First-principles data

Within r2SCAN+D3, CdCsSe$_{3}$Y in Cmcm is found to have a theoretical bandgap energy of 2.7 eV. When it is measured, the optical gap is 2.54 eV (for light along the 11.1 Å axis, at an unstated temperature, by optical absorption, on a single crystal). Within PBE0, CTGS (CTGS) is found to have a ΔH$_{f}$ of -2.8 eV/atom. Within HSE06, alpha-niobium dioxide in I4$_{1}$/a is found to have a theoretical minimum direct band gap of 1.60 eV. delta′-Al$_{3}$Li in Pm$\bar{3}$m was studied in AM05, where its volume per atom equals 16 Å³ per atom. Ba$_{4}$Ga$_{4}$Se$_{12}$Sn in P$\bar{4}$2$_{1}$c was studied in optB88-vdW, where its lattice constant a equals 13.796 Å and its cell parameter along the c axis equals 6.511 Å. Measurements on Ba4Ga4Se12Sn (P-421c) find a = 13.607, c = 6.51 Å (tetragonal). Within revPBE+D3, barium titanium germanate in Cmm2 is found to have a ΔH$_{f}$ of -2.4 eV/atom. Within PBEsol, calcite-type iron borate in R$\bar{3}$c (remark: in its own antiferromagnetic order) is found to have a net magnetization of 0.0 μ_B/atom. AsK$_{3}$Se$_{11}$Ta$_{2}$ in Cc was studied in r2SCAN0, where its theoretical bandgap energy equals 2.9 eV.